{"compound": "orthorhombic SnSiO₄", "space_group": "Cmmm", "method": "rigid-ion Morse (force field)", "lowest zone-centre optic mode frequency (negative when imaginary) [cm⁻¹]": -217.2}
{"compound": "BN", "space_group": "P-6m2", "method": "GW (G0W0@PBE)", "calculated VBM–CBM gap [eV]": 5.99, "measured": "optical gap 6.04 eV (deep-UV cryogenic micro-photoluminescence of the exciton)"}
{"compound": "trigonal Ti₂SSe₂Te", "space_group": "P3m1", "system": "+1.5% biaxial strain parallel to (0001)", "method": "rev-vdW-DF2", "strain energy Es [meV atom⁻¹]": 3.736, "mean in-plane stress σ∥ (positive = tensile) [GPa]": 1.780}
{"compound": "Ga3P2As", "space_group": "P3m1", "method": "HSE06", "remark": "doubtful: the step to a band edge, which was taken from another method's bands, may not hold here", "calculated VBM–CBM gap [eV]": 2.01}
{"compound": "hexagonal Ge2Sb2Te5", "space_group": "P-3m1", "system": "-2.4% biaxial strain in the (0001) plane, other dimensions held", "method": "rVV10", "lowest zone-centre optic mode frequency (negative when imaginary) [cm⁻¹]": -27.06}
{"compound": "tetragonal In-Cu-Sn compound In₂CuSn", "space_group": "P4/mmm", "method": "PET-OMat-S (machine-learned potential)", "remark": "without LO-TO splitting", "highest optical phonon frequency at Γ [cm⁻¹]": 109}
{"compound": "hexagonal ScGaO₃ (scandium gallium oxide)", "space_group": "P6₃/mmc", "method": "GW (G0W0@PBE)", "calculated minimum direct band gap [eV]": 4.833}
{"compound": "CuZn5Te6", "space_group": "P3m1", "method": "PBEsol", "electronic DOS in a window of about ±0.4 eV centered on the Fermi energy [states/eV per atom]": 0.232}
{"compound": "monoclinic HgZnS₂ (mercury zinc sulfide)", "space_group": "Cm", "system": "-3% [010] uniaxial strain", "method": "SCAN", "conduction-band effective mass [mₑ]": 0.10}
{"compound": "Mn2PdZn", "space_group": "P4/mmm", "system": "+1% biaxial strain in the (001) plane", "method": "PBE", "cell parameter a [Å]": 3.196, "unit cell dimension c [Å]": 5.728, "ρ [g/cm^3]": 7.995, "mean distance to the closest neighbouring atom [Å]": 2.669, "minimum first-shell distance around Mn [Å]": 2.663, "maximum distance from Mn to its first-shell neighbors [Å]": 3.196}
{"compound": "BeO", "space_group": "P42/mnm", "method": "GLLB-SC", "conduction-band effective mass [mₑ]": 0.59}
{"compound": "tetragonal tin disulfide", "space_group": "I4/m", "method": "SevenNet-0 (machine-learned potential)", "volume per atom [Å³/atom]": 28.2}